Computed values

YCuW2O8 (P2/c) by HSEsol → mean atomic volume 12.0 Å^3/atom; vs expt.: volume 12.21 Å³/atom (diffraction)
Mg3ZnSe4 (I-42m) by DFT-r2SCAN → mean atomic volume 25.4 Å^3/atom